Calculated properties

At the DFT-r2SCAN level, zinc-blende LaN shows a lattice parameter along the a axis of 5.605 Å, a density ρ of 5.769 g/cc and an average nearest-neighbor distance of 2.427 Å. Measurements on LaN (cubic, Fm-3m) find a density of 6.73 g/cm³ (298 K). At the DFT-HSE06 level, InAl₂P₂Sb [Imm2] shows a lattice parameter along the a axis of 4.100 Å, a b-axis lattice constant of 4.141 Å, a length of lattice vector c of 17.50 Å, a density ρ of 3.940 g/cc, an average nearest-neighbor distance of 2.473 Å and an average distance between P and its 4 nearest neighbours of 2.455 Å. According to DFT-PBEsol, BaPdTe [I4₁md] has a lattice parameter along the a axis of 4.592 Å, a length of lattice vector c of 16.12 Å, a density ρ of 7.259 g/cc, an average nearest-neighbor distance of 2.944 Å and an average distance between Pd and its 3 nearest neighbours of 2.669 Å. According to DFT-HSE06, SiSn [P6₃mc] has a lattice parameter along the a axis of 4.246 Å, a length of lattice vector c of 27.77 Å, a density ρ of 4.498 g/cc, an average nearest-neighbor distance of 2.600 Å, a distance from tin to the closest atom in its first coordination shell of 2.599 Å and a first-shell Sn bond distance (max.) of 2.615 Å. According to DFT-r2SCAN, B₃PAsSb [P3m1] has a lattice parameter along the a axis of 3.442 Å, a length of lattice vector c of 8.459 Å, a density ρ of 4.976 g/cc, an average nearest-neighbor distance of 2.048 Å, a distance from phosphorus to the closest atom in its first coordination shell of 1.927 Å and a first-shell P bond distance (max.) of 2.080 Å. At the DFT-PBEsol level, MgCrF₆ [R3̄] (remark: doubtful) shows a lattice parameter along the a axis of 5.160 Å. As measured, it has a = 5.091, c = 13.143 Å (diffraction). According to DFT-r2SCAN, TlHfS₂Cl [P2₁/m] (-1.5% uniaxial strain along [010]) has a lattice parameter along the a axis of 8.464 Å, a b-axis lattice constant of 3.643 Å, a length of lattice vector c of 8.890 Å, a density ρ of 6.057 g/cc, an average nearest-neighbor distance of 2.630 Å and a distance from sulfur to the closest atom in its first coordination shell of 2.497 Å. At the r2SCAN+D3(BJ) level, Al₂HfN₂ [C2/m] shows a lattice parameter along the a axis of 5.124 Å, a b-axis lattice constant of 2.965 Å, a length of lattice vector c of 7.600 Å, a density ρ of 7.689 g/cc, an average nearest-neighbor distance of 2.033 Å and an average distance between Hf and its 6 nearest neighbours of 2.335 Å. According to DFT-r2SCAN, CaPd₂Ag₄ [I4/mmm] has a lattice parameter along the a axis of 6.916 Å, a length of lattice vector c of 5.413 Å, a density ρ of 8.779 g/cc and an average nearest-neighbor distance of 2.766 Å. At the DFT-r2SCAN level, KLi₄NBr₂ [R3̄m] shows a lattice parameter along the a axis of 3.893 Å, a length of lattice vector c of 33.36 Å, a density ρ of 2.738 g/cc, an average nearest-neighbor distance of 2.335 Å and an average distance from Li to the nearest atom of 2.072 Å. According to DFT-r2SCAN, Al₃InAs₄ [P4̄3m] (at 1.5 GPa) has a lattice parameter along the a axis of 5.741 Å, a density ρ of 4.348 g/cc, an average nearest-neighbor distance of 2.470 Å, a distance from aluminum to the closest atom in its first coordination shell of 2.453 Å, a first-shell Al bond distance (max.) of 2.453 Å and a dilatation ΔV/V of -1.998 %. At the DFT-r2SCAN level, KMg2Cd2As3 [R-3m] shows a lattice parameter along the a axis of 4.447 Å, a length of lattice vector c of 35.93 Å, a density ρ of 4.349 g/cc and an average nearest-neighbor distance of 2.732 Å. At the DFT-HSE06 level, Ga₅Al₃Sb₈ [Amm2] shows a lattice parameter along the a axis of 4.350 Å, a b-axis lattice constant of 17.40 Å, a length of lattice vector c of 12.30 Å, a density ρ of 5.007 g/cc, an average nearest-neighbor distance of 2.661 Å and an average distance between Sb and its 4 nearest neighbours of 2.664 Å. At the DFT-r2SCAN level, Ga3Al2AsSb4 [R3m] (-0.8% uniaxial strain along [0001]) shows a lattice parameter along the a axis of 4.297 Å, a length of lattice vector c of 52.11 Å, a density ρ of 4.933 g/cc, an average nearest-neighbor distance of 2.595 Å, a distance from arsenic to the closest atom in its first coordination shell of 2.449 Å and a first-shell As bond distance (max.) of 2.580 Å. At the DFT-r2SCAN level, Sr2Au3Ge [R-3m] shows a lattice parameter along the a axis of 5.870 Å, a length of lattice vector c of 13.66 Å, a density ρ of 10.25 g/cc and an average nearest-neighbor distance of 2.990 Å. According to DFT-r2SCAN, BeZnSeTe [R3m] (+3% uniaxial strain along [1-100]) has a lattice parameter along the a axis of 4.091 Å, a length of lattice vector c of 19.45 Å, a density ρ of 5.064 g/cc, an average nearest-neighbor distance of 2.346 Å, a distance from selenium to the closest atom in its first coordination shell of 2.222 Å and a first-shell Se bond distance (max.) of 2.490 Å.